CGe₅Si₂ (Cmm2, no. 35), P = 12 GPa by GGA-PBEsol -> volume 16.9 A^3/atom
LuScSe2BrCl (Pmm2) by SevenNet-l3i5+D3(BJ) (machine-learned potential) -> volume 26.5 A^3/atom
Ta2Al (I4/mmm) by rev-vdW-DF2 -> volume 17.4 A^3/atom
Zr2CO (R3m) by revTPSS -> volume 12.7 A^3/atom
CuAgWS4 (I222) by vdW-DF3-opt1 -> volume 21.9 A^3/atom
IrV (Pm-3m, no. 221) by LAK -> volume 14.5 A^3/atom [experiment: IrV (P4/mmm): volume 13.79 Å³/atom (diffraction)]
Ag₂MgS₄Sn (P-42m, no. 111) by GGA-PBEsol -> volume 23.2 A^3/atom
CaGa₄O₁₀Pb₃ (P1, no. 1) by r²SCAN -> volume 13.3 A^3/atom
weberite strontium pyroantimonate, biaxial ε∥ = -0.8%, (001) plane by GGA-PBEsol -> volume 13.5 A^3/atom
1T-platinum ditelluride, +1% uniaxial strain parallel to [11-20] by DFT-LDA -> volume 24.2 A^3/atom [experiment: unstrained PtTe2 (P-3m1): volume 24.43 Å³/atom (diffraction)]
body-centered tetragonal indium by r²SCAN -> volume 26.3 A^3/atom [experiment: volume 26.14 Å³/atom (diffraction)]
MgHg2Te3 (P3m1) by PET-OMAD-S (machine-learned potential) -> volume 34.2 A^3/atom
Cu2ZnSnS4 (P-42m), -2.4% biaxial strain in the (001) plane by GGA-PBEsol -> volume 19.0 A^3/atom [experiment: unstrained Cu2ZnSnS4 (I-4): volume 20.02 Å³/atom (293 K, diffraction)]
ordered BeS₀.₅Se₀.₅ (I-42d, no. 122), P = 12 GPa by SevenNet-l3i5 (machine-learned potential) -> volume 14.1 A^3/atom
TiO2-II (Pbcn), -1.2% uniaxial strain along [010] by mBEEF -> volume 10.2 A^3/atom [experiment: unstrained TiO2 (P42/mnm): volume 10.39 Å³/atom (300 K, diffraction)]
CrMn₂Ni (Fm-3m, no. 225) by optPBE-vdW (remark: doubtful) -> volume 11.9 A^3/atom
Co₂Ge₂Hf (I4/mmm, no. 139) by r²SCAN -> volume 14.2 A^3/atom
MoN₆W₂ (C222, no. 21), P = 1 GPa by optB88-vdW -> volume 20.8 A^3/atom
AuPt₅ (P4/mmm, no. 123), P = 10 GPa by PET-OMAD-S (machine-learned potential) -> volume 14.7 A^3/atom
BiGa₂P (P-4m2, no. 115) by GGA-PBEsol -> volume 25.4 A^3/atom
AuSi₂Y₂Zn (P-6m2, no. 187) by GGA-PBEsol -> volume 19.7 A^3/atom
ordered Ga₀.₆₂₅Al₀.₃₇₅As (P3m1, no. 156) by r²SCAN -> volume 22.8 A^3/atom
Hg₂Mg₂STe₃ (Pmm2, no. 25) by r²SCAN-L -> volume 31.9 A^3/atom
CuAgZnSnS4 (I-4) by r²SCAN -> volume 21.3 A^3/atom